{"compound": "tetragonal ordered In0.5Ga1.5TlP3", "space_group": "P-4m2", "method": "DFT (PBEsol)", "calculated E_g [eV]": 0.3}
{"compound": "CaOsO2S", "space_group": "P4/mmm", "method": "RPBE", "remark": "doubtful: it includes the strain energy of another functional's geometry", "ΔH_f [eV per atom]": -1.1}
{"compound": "tetragonal Ni1 O4 Sc2", "space_group": "I4/mmm", "method": "r2SCAN meta-GGA", "magnetization M [Bohr magnetons per atom]": 0.3}
{"compound": "hexagonal Cl1 Na1", "space_group": "P63mc", "system": "on the lattice of AgCl", "method": "DFT (PBEsol)", "elastic stiffness constant C11 [GPa]": 32.08, "elastic stiffness constant C12 [GPa]": 37.17, "elastic stiffness constant C13 [GPa]": 35.33, "elastic stiffness constant C33 [GPa]": 20.88, "elastic stiffness constant C44 [GPa]": 0.23}
{"compound": "monoclinic Hf1 P1 Pd1 Zr1", "space_group": "P21/m", "method": "MACE-MPA-0 (machine-learned potential)", "G_VRH [GPa]": 51.64, "E_VRH [GPa]": 139.1, "ν_VRH": 0.347, "polycrystalline longitudinal elastic wave velocity v_l [km/s]": 4.793, "v_t (polycrystal) [km/s]": 2.319, "Debye temperature from elastic constants [K]": 298.3}
{"compound": "Zr5Nb2N7", "space_group": "C2/m", "method": "PET-OMAD-S (machine-learned potential)", "ΔH_f [eV per atom]": -1.7}
{"compound": "rock-salt PbTe", "space_group": "Fm-3m", "experimental value": "band gap = 0.19 eV (rock salt, 4 K, earlier experiment)", "method": "HSE06 hybrid DFT", "calculated E_g [eV]": 1.2}
{"compound": "hexagonal Ga2 La1", "space_group": "P6/mmm", "system": "-1.5% biaxial strain in the (0001) plane", "method": "DFT (PBEsol)", "relative change in the (0001) interplanar spacing [%]": 1.134}
{"compound": "Mn2CoNi", "space_group": "Pmmm", "system": "+2.4% biaxial strain in the (010) plane", "method": "DFT (PBE)", "unit cell dimension a [Å]": 2.572, "b-axis length [Å]": 3.473, "c [Å]": 5.150, "crystallographic density D_x [g/cm^3]": 8.214, "mean nearest-neighbour (NN) spacing [Å]": 2.505, "shortest Co–neighbor distance in the first coordination shell [Å]": 2.496}
{"compound": "Cs2AgVO4", "space_group": "Cmc21", "method": "PBE+U", "ΔH_f [eV per atom]": -1.9}
{"compound": "Ta3NbN4", "space_group": "C2", "system": "+1.12% shear strain between [010] and [100]", "method": "DFT (PBEsol)", "remark": "doubtful", "average electron effective mass [m_e]": 0.49}
{"compound": "orthorhombic ordered CdS0.5Se0.5", "space_group": "Pmn21", "method": "r2SCAN meta-GGA", "remark": "without LO-TO splitting", "highest-frequency Γ mode without LO–TO splitting [cm⁻¹]": 281}
{"compound": "rhombohedral C5 Mo1 Nb2 V2", "space_group": "R-3m", "method": "DFT-LDA", "ΔH_f [eV per atom]": -0.5}
{"compound": "trigonal Re1 Se3 Te1 Ti1", "space_group": "P3m1", "system": "at 6 GPa", "method": "rev-vdW-DF2", "average volume per atom [Å³ per atom]": 20}
{"compound": "monoclinic Ge1 S1 Se1", "space_group": "Pc", "method": "PET-OMat-S+D3(BJ) (machine-learned potential)", "incompressibility [GPa]": 23}
{"compound": "tetragonal Gd1 Hg1 In1 Na1", "space_group": "P4/nmm", "method": "PET-OMat-S (machine-learned potential)", "remark": "without LO-TO splitting", "highest-frequency Γ mode without LO–TO splitting [cm⁻¹]": 171}
{"compound": "rock-salt TiC", "space_group": "Fm-3m", "experimental value": "formation enthalpy = -183.4 kJ/mol (298 K)", "method": "r2SCAN meta-GGA", "remark": "doubtful: it includes the strain energy of another functional's geometry", "ΔH_f [eV per atom]": -1.0}
{"compound": "La3Si2", "space_group": "P4/mbm", "system": "at 4 GPa", "method": "DFT (PBEsol)", "electronic density of states near the Fermi level (within about 0.2 eV) [states/eV per atom]": 1.095}
{"compound": "C3Si5", "space_group": "Cm", "method": "DFT-LDA", "calculated E_g [eV]": 0.0}
{"compound": "cubic Hf1 O4 Si1", "space_group": "F-43m", "system": "+2% biaxial strain in the (111) plane, other dimensions held", "method": "DFT (PBE)", "energy relative to the unstrained structure [meV per atom]": 12.72, "mean biaxial stress (tension positive) [GPa]": 4.428}
{"compound": "tetragonal Na1 O2 S1 Ta1", "space_group": "P4/mmm", "system": "+2% biaxial strain in the (110) plane", "method": "DFT-LDA", "relative change in the (110) interplanar spacing [%]": -1.303}
{"compound": "tetragonal ordered Sc0.5Ga0.5N", "space_group": "P4/mmm", "method": "DFT (PBEsol)", "crystallographic density D_x [g/cm^3]": 5.658, "mean nearest-neighbour (NN) spacing [Å]": 2.182, "unit cell dimension a [Å]": 3.086, "c [Å]": 4.398, "mean distance between the gallium site and the 6 closest atoms [Å]": 2.188}
{"compound": "L12 PdCu3", "space_group": "Pm-3m", "experimental value": "volume = 12.56 Å³/atom (diffraction)", "method": "EAM (force field)", "average volume per atom [Å³ per atom]": 13}
{"compound": "orthorhombic N5 Nb2 Ta1 Zr2", "space_group": "Imm2", "system": "+2% uniaxial strain along [100]", "method": "r2SCAN meta-GGA", "unit cell dimension a [Å]": 3.225, "b-axis length [Å]": 4.451, "c [Å]": 15.77, "crystallographic density D_x [g/cm^3]": 9.085, "mean nearest-neighbour (NN) spacing [Å]": 2.219, "shortest N–neighbor distance in the first coordination shell [Å]": 2.187}